DFT results

r²SCAN run on tetragonal PbSrSn2O6 in I-42m finished: calculated electronic band gap = 2.2 eV
PBEsol run on cubic Cd2As2O7 in Fd-3m, on the lattice of Cd2Sb2O7 finished: calculated electronic band gap = 0.0 eV
PBE run on SiO2 in I-4, +0.75% biaxial strain in the (110) plane finished: calculated electronic band gap = 5.6 eV [measured: unstrained SiO2 (phase not stated): band gap = 9.0 eV (300 K)]
HSE06@PBE run on trigonal InGaPAs in P3m1, -2% uniaxial strain along [0001] finished: calculated electronic band gap = 0.9 eV
LDA run on SnS, freestanding sheet, on the lattice of SnSe finished: calculated electronic band gap = 1.4 eV
revPBE run on orthorhombic TaNb2 in Fmmm finished: calculated electronic band gap = 0.0 eV
revPBE+D3 run on zinc-blende InSb in F-43m finished: calculated electronic band gap = 0.0 eV [measured: band gap = 0.18 eV (sphalerite, at Γ)]
PBE run on orthorhombic SnSi9 in Imm2 finished: calculated electronic band gap = 0.2 eV
LDA run on orthorhombic Al2Ti in Immm finished: calculated electronic band gap = 0.0 eV
HSE06@PBE run on GeSi2O6 in C222, +1% biaxial strain in the (010) plane finished: calculated electronic band gap = 6.5 eV
PBE0 run on hexagonal LuPO4 in P6222, on the lattice of CePO4 finished: calculated electronic band gap = 7.2 eV [measured: unstrained LuPO4 (I41/amd): optical gap = 8.6 eV (host exciton creation energy)]
HSE06 run on trigonal BaSr2Ti3O9 in P-3m1, +2.25% biaxial strain in the (0001) plane finished: calculated electronic band gap = 3.0 eV
WC run on orthorhombic TiTaSi2 in Pmm2, on the lattice of TiMoSi2 finished: calculated electronic band gap = 0.0 eV
PBE run on LaOH in Fddd, at 12 GPa finished: calculated electronic band gap = 2.0 eV
PBEsol run on cubic Ce3In in Pm-3m, +1.5% biaxial strain in the (110) plane finished: calculated electronic band gap = 0.0 eV [measured: unstrained Ce3In (Cu3Au type, Pm-3m): band gap = 0 eV (a metal, no gap)]
HSE06@PBE run on B8 MgTe, +2% biaxial strain in the (10-10) plane finished: calculated electronic band gap = 1.5 eV [measured: unstrained MgTe (phase not stated): band gap = 3.49 eV]
HSEsol run on Mo2TiSe6 in P-3m1, on the lattice of Hf2TiSe6 finished: calculated electronic band gap = 0.0 eV
PBEsol run on tetragonal Ag2MnSnS4 in I-42m, -2% biaxial strain in the (001) plane finished: calculated electronic band gap = 0.0 eV [measured: unstrained Ag2MnSnS4 (monoclinic): band gap = 2.0 eV]
HSE06@PBE run on LiBaLaTeO6 in F-43m, at 4 GPa finished: calculated electronic band gap = 5.8 eV
GFN1-xTB (tight binding) run on monoclinic SiGe in Cm, -0.8% uniaxial strain along [010] finished: calculated electronic band gap = 0.3 eV [measured: Si0.5Ge0.5 (alloy, amorphous): optical gap = 1.43 eV (film, hydrogenated a-Si,Ge:H, about 50 at.% Ge, magnetron sputtered, Tauc plot)]
HSEsol run on rhombohedral Sn5Se2Te3 in R-3m, +2.4% uniaxial strain along [0001] finished: calculated electronic band gap = 0.0 eV
TPSS run on rhombohedral ScBiO3 in R32 finished: calculated electronic band gap = 2.2 eV
GW (G₀W₀@PBEsol) run on monoclinic Nb2O5 in P2/m finished: calculated electronic band gap = 2.9 eV [measured: band gap = 3.1 eV (monoclinic, powder, diffuse reflectance spectroscopy)]
PBEsol0 run on rock-salt SrTe in Fm-3m finished: calculated electronic band gap = 3.2 eV [measured: smallest direct gap = 3.6 eV (optical spectroscopy)]
GW (G₀W₀@PBE) run on rhombohedral InGaAl2O6 in R3, -3.6% biaxial strain in the (10-10) plane finished: calculated electronic band gap = 5.5 eV
PBE run on rhombohedral MnAg in R-3m, on the lattice of MnCu finished: calculated electronic band gap = 0.0 eV
LDA (VWN) run on orthorhombic SnO in Pmn21, +2% uniaxial strain along [001] finished: calculated electronic band gap = 1.3 eV [measured: unstrained SnO (P4/nmm): band gap = 0.7 eV]
HSE06 run on cubic AuCo4InS8 in F-43m, at 4 GPa finished: calculated electronic band gap = 1.3 eV
HSEsol run on CdI2-type FeBr2 (remark: doubtful: the run may have ended in a false, metastable or unconverged electronic or spin state) finished: calculated electronic band gap = 0.0 eV
HSEsol run on cubic WO3 finished: calculated electronic band gap = 1.6 eV [measured: WO3 (monoclinic, P21/c): band gap = 2.8 eV]
r²SCAN run on tetragonal BaCaTi2O6 in P4/mmm finished: calculated electronic band gap = 2.2 eV
HSE06 run on LaSnAlTiO6 in F-43m finished: calculated electronic band gap = 3.0 eV